Calculated properties

Within PBEsol+SOC, Cd1 Pt3 [No. 187] is found to have a DOS within ~0.2 eV of EF of 0.988 states/eV per atom.
Within r2SCAN, Mn1 Ni4 Pt1 [No. 10] is found to have a DOS within ~0.4 eV of EF of 0.784 states/eV per atom, a spin polarization ratio near the Fermi energy of -52.14 % and a highest spin moment of any atom of 3.813 Bohr magnetons.
Al1 As3 Ga3 P1 [No. 38] (+1.5% equibiaxial strain in (001)) was studied in DD-PBE0, where its calculated energy band gap equals 1.27 eV.
Within r2SCAN, Na2YInO4 [P2/m] is found to have a CBM effective mass of 0.34 m0.
Within AK13, zinc-blende AlAs [F-43m] (-3% uniaxial strain along [110]) is found to have a direction-averaged optical dielectric constant of 7.351 and a mean long-wavelength refractive index of 2.711. Experimentally, unstrained AlAs (F-43m) has an electronic permittivity of 8.16 and a refractive index of 3.1 (at 676.6 nm).
Pb2 Sn1 Ta9 [No. 12] was studied in r2SCAN, where its shear sound speed (polycrystalline) equals 1.791 km/s and its Debye temperature (elastic) equals 225.7 K.
Within HSE06, Ag2AlIn [R3m] is found to have a DOS within ~0.2 eV of EF of 0.279 states/eV per atom and an average Fermi velocity of 13.05 10⁵ m/s.
Within HSE06, Ca1 O4 Os1 [No. 88] is found to have a theoretical density of 6.209 g/cm³, a nearest-neighbor distance averaged over all atoms of 1.896 Å, a lattice parameter along the a axis of 5.246 Å and a unit-cell parameter c of 11.44 Å.
AuSiP2 [P-4m2] was studied in PBEsol, where its volume per atom equals 19.2 A^3/atom.
Nb4 S3 Se5 [No. 156] (+2.4% strain along [1-100], no Poisson relaxation) was studied in HISS, where its DOS within ~0.4 eV of EF equals 0.613 states/eV per atom.
Al1 Ga1 Y1 Zn2 [No. 44] was studied in PBEsol, where its volume per atom equals 17.6 A^3/atom.
Within r2SCAN, Au1 In2 Nb1 [No. 123] is found to have a heat of formation of -0.14 eV atom⁻¹.